DFT results

Calculations on intermetallic Fe3Ni12Zn [P4/mmm] with r2SCAN meta-GGA yield a maximum magnetic moment on an individual atom of 3.17 μ_B, a magnetization of 1.14 T, a magnitude of the spin polarisation of the Fermi-level density of states of 40 % and a lowest energy among non-FM spin configurations, referenced to FM of 11 meV per magnetic atom. Calculations on chromium monouranate [Pbcn] with r²SCAN+U yield a maximum magnetic moment on an individual atom of 2.39 μ_B, a magnetization of 0.63 T and a lowest energy among non-FM spin configurations, referenced to FM of 4 meV per magnetic atom. Calculations on Ni6ZnSb (nickel zinc antimonide) [Fm-3m] with r2SCAN meta-GGA yield a maximum magnetic moment on an individual atom of 0.25 μ_B, a magnetization of 0.15 T, a magnitude of the spin polarisation of the Fermi-level density of states of 44 % and a lowest energy among non-FM spin configurations, referenced to FM of 10 meV per magnetic atom. Calculations on Magnéli phase tetratitanium heptaoxide with r2SCAN meta-GGA yield a maximum magnetic moment on an individual atom of 0.37 μ_B, a magnetization of 0.00 T, a magnitude of the spin polarisation of the Fermi-level density of states of 0.00 % and a lowest energy among non-FM spin configurations, referenced to FM of -9 meV per magnetic atom. With r2SCAN meta-GGA, we obtain for intermetallic Ni13Zn3 [Amm2] a maximum magnetic moment on an individual atom of 0.78 μ_B, a magnetization of 0.48 T, a magnitude of the spin polarisation of the Fermi-level density of states of 67 % and a lowest energy among non-FM spin configurations, referenced to FM of 49 meV per magnetic atom. With r²SCAN+U, we obtain for Mg2MnF6 (magnesium manganese fluoride) [P42/mnm] (remark: the magnetic order is undecided) a maximum magnetic moment on an individual atom of 4.25 μ_B, a magnetization of 0.56 T and a lowest energy among non-FM spin configurations, referenced to FM of 0.0 meV per magnetic atom. With r2SCAN meta-GGA, we obtain for Cs4RuO5 [C2] a maximum magnetic moment on an individual atom of 0.87 μ_B and a magnetization of 0.00 T. With r2SCAN meta-GGA, we obtain for VMnP (vanadium manganese phosphide) [Pnma] a maximum magnetic moment on an individual atom of 2.21 μ_B, a magnetization of 0.00 T, a magnitude of the spin polarisation of the Fermi-level density of states of 0.00 % and a lowest energy among non-FM spin configurations, referenced to FM of -71 meV per magnetic atom. With r²SCAN+U, we obtain for NiSb2O6 [P42/mnm] a maximum magnetic moment on an individual atom of 1.71 μ_B, a magnetization of 0.00 T and a lowest energy among non-FM spin configurations, referenced to FM of -6 meV per magnetic atom. In experiments on it, the ordered moment is 1.6 μB (for Ni, 1.5 K, neutron powder diffraction). Calculations on Zn2V4O9 [C2/m] with r²SCAN+U (remark: the magnetic order is undecided) yield a maximum magnetic moment on an individual atom of 1.41 μ_B, a magnetization of 0.00 T and a lowest energy among non-FM spin configurations, referenced to FM of -20 meV per magnetic atom. With r2SCAN meta-GGA, we obtain for intermetallic Gd2OsAg [P4/mmm] a maximum magnetic moment on an individual atom of 7.11 μ_B, a magnetization of 1.88 T, a magnitude of the spin polarisation of the Fermi-level density of states of 21 % and a lowest energy among non-FM spin configurations, referenced to FM of 6 meV per magnetic atom. With r2SCAN meta-GGA, we obtain for CaZrMn4Si4 (calcium zirconium manganese silicide) [P4/mmm] a maximum magnetic moment on an individual atom of 2.39 μ_B, a magnetization of 0.00 T, a magnitude of the spin polarisation of the Fermi-level density of states of 0.00 % and a lowest energy among non-FM spin configurations, referenced to FM of -20 meV per magnetic atom. Calculations on Ti6GaSb (titanium gallium antimonide) [Amm2] with r2SCAN meta-GGA yield a maximum magnetic moment on an individual atom of 0.92 μ_B, a magnetization of 0.00 T, a magnitude of the spin polarisation of the Fermi-level density of states of 0.00 % and a lowest energy among non-FM spin configurations, referenced to FM of -20 meV per magnetic atom. With r2SCAN meta-GGA, we obtain for Ti8CN3 [C2/m] (remark: the magnetic order is undecided) a maximum magnetic moment on an individual atom of 0.15 μ_B, a magnetization of 0.18 T, a magnitude of the spin polarisation of the Fermi-level density of states of 0.00 % and a lowest energy among non-FM spin configurations, referenced to FM of 3 meV per magnetic atom. Calculations on intermetallic Hf2Co [I4/mcm] with r2SCAN meta-GGA yield a maximum magnetic moment on an individual atom of 0.74 μ_B, a magnetization of 0.00 T, a magnitude of the spin polarisation of the Fermi-level density of states of 0.00 % and a lowest energy among non-FM spin configurations, referenced to FM of -23 meV per magnetic atom. With r²SCAN+rVV10, we obtain for TiNiGa [P-62m] (remark: the magnetic order is undecided) a maximum magnetic moment on an individual atom of 0.20 μ_B, a magnetization of 0.11 T, a magnitude of the spin polarisation of the Fermi-level density of states of 54 % and a lowest energy among non-FM spin configurations, referenced to FM of 1 meV per magnetic atom.